Calculated properties

gamma′-trinickel aluminide (Pm-3m, no. 221), +0.8% biaxial strain in the (001) plane; r2SCAN+rVV10; magnetization M: 0.22 Bohr magnetons per atom [lab value: unstrained Ni3Al (L12, Pm-3m): saturation moment per atom 0.0575 μB]
cubic Cr1 Nb3 Ru4 (Im-3m, no. 229); PET-OMat-S (machine-learned potential); longitudinal wave velocity of the polycrystalline aggregate: 5.079 km/s; polycrystalline shear wave velocity: 1.847 km/s; elastic-constant Debye temperature TD: 250.2 K
tetragonal Hg4 Mg1 Se4 Te1 (I-4m2, no. 119); HISS+SOC; theoretical band-gap energy: 0.38 eV
tetragonal Al1 Mo1 Zn2 (P4/mmm, no. 123), +1.5% shear strain between [100] and [001]; r²SCAN (remark: without LO-TO splitting); highest-frequency Γ mode without LO–TO splitting: 341 cm-1
orthorhombic In1 S3 Sb1 (Cmc2₁, no. 36); rVV10; hole effective mass mh* harmonically averaged over directions: 0.620 m₀
tetragonal Ga2 Rh1 Sc3 (P4/mmm, no. 123); PET-OMat-S (machine-learned potential) (remark: doubtful: it relaxed to a cell whose proportions differ from the given one's by over 8%); bulk elastic modulus: 91 GPa
cubic Ag1 As1 Cl6 Fr2 (Fm-3m, no. 225), +2.4% biaxial strain in the (001) plane; PBEsol+SOC; atomic volume: 28.4 Å³ per atom
delta′-dititanium nitride (I4₁/amd, no. 141), -1% biaxial strain in the (001) plane; r²SCAN; frequency of the lowest Γ-point optical mode (negative values denote imaginary frequencies): 217.7 cm-1
orthorhombic Cd1 Mg1 S1 Se1 (Pmn2₁, no. 31); r2SCAN+D3(BJ); average high-frequency dielectric constant: 4.780; long-wavelength refractive index n∞ averaged over polarisation directions: 2.186
Co2FeGa (P4/mmm); TM; average DOS within approximately ±0.2 eV of the Fermi level: 0.349 states/eV per atom; average Fermi velocity: 4.323 10⁵ m/s; spin polarisation near the Fermi level: 36.65 %; highest spin magnetic moment among all atomic sites: 2.766 μ_B
tetragonal Cu1 Ta1 Zn2 (P4/mmm, no. 123); PET-OMAD-S (machine-learned potential); E_f: -0.06 eV/atom
trigonal Br6 Mo1 (P-31m, no. 162), at 4.5 GPa; r2SCAN+D3(BJ) (remark: doubtful: the gap is so narrow that the bands may be crossed or inverted); theoretical band-gap energy: 0.11 eV
triclinic Cl4 I2 In1 Na3 (P-1, no. 2), +3% biaxial strain in the (001) plane, other dimensions held; r²SCAN; strain energy: 6.322 meV atom⁻¹; average in-plane stress (tensile positive): 1.047 GPa
orthorhombic ordered Hg₀.₇₅Zn₀.₂₅Te (Amm2, no. 38), at 2 GPa; HSE; theoretical smallest direct gap: 0.491 eV
monoclinic Ag2 Au1 F6 Li3 (C2/m, no. 12); GGA-PBEsol (remark: without LO-TO splitting); highest-frequency Γ mode without LO–TO splitting: 515 cm-1
tetragonal Ni1 Pd2 (I4/mmm, no. 139); HSE; magnetization M: 0.60 Bohr magnetons per atom
In4AlP3Sb2 (Imm2), at 4 GPa; SevenNet-0 (machine-learned potential) (remark: without LO-TO splitting); highest-frequency Γ mode without LO–TO splitting: 390 cm-1
rhombohedral Br1 Cl1 Sr1 (R-3m, no. 166); HSE06+BSE; index of refraction at 589 nm (excitons included): 1.914
trigonal Ba3 Bi2 (P-3m1, no. 164), on the lattice of Sr3Bi2; TASK; theoretical band-gap energy: 0.87 eV
wurtzite ZnTe (P63mc); r²SCAN; atomic volume: 28.6 Å³ per atom [lab value: volume 27.59 Å³/atom (diffraction)]
orthorhombic Be2 Sn1 Te5 Zn2 (Imm2, no. 44); HSE; theoretical smallest direct gap: 1.523 eV
orthorhombic ordered W₀.₅Mo₀.₅Si (Imm2, no. 44), on the lattice of WTiSi2; vdW-DF-cx; average DOS within approximately ±0.2 eV of the Fermi level: 0.792 states/eV per atom; average Fermi velocity: 4.795 10⁵ m/s
tetragonal Ca2 F2 Fe2 O1 S2 (I4/mmm, no. 139); r2SCAN+SOC; magnetization M: 0.89 Bohr magnetons per atom
BaNa2SnS2Se2 (C2); r²SCAN; atomic volume: 28.4 Å³ per atom
tetragonal Ga1 Li2 Te4 Tl1 (I-4, no. 82), -1% uniaxial strain along [001]; r²SCAN; atomic volume: 32.2 Å³ per atom
hexagonal La1 Pd1 Pt4 (P-6m2, no. 187); GGA-PBEsol; E_f: -0.72 eV/atom
tetragonal Ga1 Pt4 Si1 (P4/mmm, no. 123); MACE-MPA-0 (machine-learned potential); frequency of the lowest Γ-point optical mode (negative values denote imaginary frequencies): 81.29 cm-1
cubic Ge1 O6 Sr2 Ti1 (Fm-3m, no. 225); HSE; theoretical smallest direct gap: 4.457 eV; hole effective mass mh* harmonically averaged over directions: 1.034 m₀
CsK2Br3 (Immm); RPA@r2SCAN; E_f: -2.09 eV/atom
orthorhombic B4 Ta1 V1 (Immm, no. 71); GGA-PBEsol; E_f: -0.74 eV/atom
hexagonal Hf2 N1 Zn1 (P6₃/mmc, no. 194), at 4.5 GPa; GGA-PBEsol; atomic volume: 14.8 Å³ per atom
cubic In5 Sr1 (F-43m, no. 216); PET-OMAD-S (machine-learned potential); E_f: -0.19 eV/atom